DFT results

- nickel in No. 223: PET-OMat-S (machine-learned potential) atomic volume 11.0 Å³/atom; vs observed: Ni (Fm-3m): volume = 10.94 Å³/atom (293 K, diffraction)
- Ir1 Si1 Ta1 in No. 62: WC electronic density of states near the Fermi level (within about 0.4 eV) 0.318 states/eV per atom
- ordered Mg2Sc3Hf0.5Zr0.5 in No. 139, biaxially strained by +2% in the (001) plane: r2SCAN atomic volume 23.8 Å³/atom
- Be2 Mg3 Se2 Te3 in No. 160, lattice parameters set to Be2Cd3Se2Te3 values: HSEsol calculated bandgap 2.08 eV
- Fe1 Ni3 in No. 139: r2SCAN atomic volume 10.8 Å³/atom; vs observed: Fe1 Ni3 (Pm-3m): volume = 11.14 Å³/atom (diffraction)
- cesium manganese triiodide in No. 221: r2SCAN (remark: doubtful) harmonic average of the effective mass of holes over crystal directions 0.786 mₑ
- Ta5Nb3Mn4In4 in I4mm, at 7.5 GPa: r2SCAN 589 nm reflectivity 58.51 %, real part of the complex refractive index at 589 nm 4.499, extinction coefficient k at 589 nm 3.624, real part of the complex refractive index at 193 nm 1.381, extinction coefficient k at 193 nm 2.759
- PdNiCu3 in C2/c, on the lattice of PdAuCu3: HSE12 electronic density of states near the Fermi level (within about 0.2 eV) 0.268 states/eV per atom